DFT-HSE06 predicts that Fe2Co7Pd3 (Cm) (remark: doubtful: it includes the strain energy of another functional's geometry) has an energy of formation of -0.12 eV/atom.

PET-OMat-S (machine-learned potential) gives Ge7 Sn1 (P4̄m2) an energy of formation of 0.02 eV/atom.

PET-OMat-S (machine-learned potential) gives Ba6 Li1 Mg1 (I4/mmm) an energy of formation of 0.00 eV/atom.

vdW-DF-cx predicts that Au1 Co2 Fe2 Ga2 Ni1 (P4̄m2) (remark: doubtful: it includes the strain energy of another functional's geometry) has an energy of formation of -0.07 eV/atom.

DFT-PBEsol gives Co3 Si1 (Pm3̄m) (FM spin arrangement) an energy of formation of -0.33 eV/atom.

WC gives Mg2 Se4 Sn1 (I4̄2m) an energy of formation of -0.80 eV/atom.

SCAN+rVV10 gives As2 In3 Sb1 (Immm) (remark: doubtful: it includes the strain energy of another functional's geometry) an energy of formation of -0.06 eV/atom.

LAK gives A15 Nb₃Sb an energy of formation of -0.35 eV/atom.

PET-OMat-S (machine-learned potential) predicts that Bi1 Sb1 Tl2 (Ima2) has an energy of formation of 0.17 eV/atom.

DFT-PBEsol gives Cu2Cd2SSe3 (Cmmm) an energy of formation of -0.16 eV/atom.

r2SCAN+D3(BJ) gives ZrSHCl (R3m) an energy of formation of -1.61 eV/atom.

Experimentally, Li2 O4 U1 (Pnma) has a formation enthalpy of -1970 kJ/mol (298.15 K, solution calorimetry). DFT-HSE06 gives Li2 O4 U1 (Cmmm) an energy of formation of -2.77 eV/atom.

MACE-MPA-0 (machine-learned potential) predicts that Lu1 O9 Sc2 Y3 (P3m1) has an energy of formation of -3.62 eV/atom.

DFT-PBEsol predicts that Mn4 Nb5 Ru1 (P4/mmm) has an energy of formation of -0.17 eV/atom.

DFT-PBEsol gives Ga5NAs3Bi (R3m) an energy of formation of -0.05 eV/atom.

SCAN predicts that Mo2 N3 Ta1 (R32) has an energy of formation of -0.70 eV/atom.

DFT-PBEsol predicts that Cs1 S1 Sc1 Se1 (R3m) has an energy of formation of -1.67 eV/atom.

SevenNet-l3i5 (machine-learned potential) gives Y3Sc3C2 (C2) an energy of formation of -0.35 eV/atom.

DFT-PBEsol predicts that Cl4 Ga1 Li1 (I4̄) has an energy of formation of -1.42 eV/atom.

DFT-r2SCAN gives MnGeS4 (C2/m) (remark: doubtful: it includes the strain energy of another functional's geometry) an energy of formation of -0.54 eV/atom.

r2SCAN+D3(BJ) predicts that Br1 H3 Si1 (Cmc2₁) has an energy of formation of -0.30 eV/atom.

rVV10 predicts that NOBr (Pnma) has an energy of formation of -0.14 eV/atom.

rMS-RPBEl gives Te1 Zr1 (P6₃mc) an energy of formation of -0.39 eV/atom.

DFT-r2SCAN predicts that Rb3MnCl5 (I4/mcm) has an energy of formation of -2.06 eV/atom.

DFT-HSE06 gives O3 Sr1 Tl1 (Pm3̄m) (remark: doubtful: it includes the strain energy of another functional's geometry) an energy of formation of -1.16 eV/atom.

r2SCAN+rVV10 gives Ni1 Pt5 Zn4 (P4/mmm) an energy of formation of -0.51 eV/atom.

SevenNet-0 (machine-learned potential) gives RbLi3Ga4H4 (Pm) (remark: doubtful: it relaxed to a cell whose proportions differ from the given one's by over 8%) an energy of formation of -0.20 eV/atom.

revTPSS gives Ba2 Bi2 O7 (C2/m) (remark: doubtful: it includes the strain energy of another functional's geometry) an energy of formation of -1.53 eV/atom.

DFT-r2SCAN gives Ni4 Pd1 Pt3 (Pmm2) an energy of formation of -0.04 eV/atom.

DFT-PBEsol predicts that PbCu3O4 (Pc) (remark: doubtful) has an energy of formation of -0.56 eV/atom.

DFT-PBEsol predicts that Cu1 Pd2 Ta1 (Fmmm) (remark: doubtful: it relaxed to a cell whose proportions differ from the given one's by over 8%) has an energy of formation of -0.34 eV/atom.

DFT-PBEsol predicts that Ti2ZrC (P63/mmc) has an energy of formation of -0.50 eV/atom.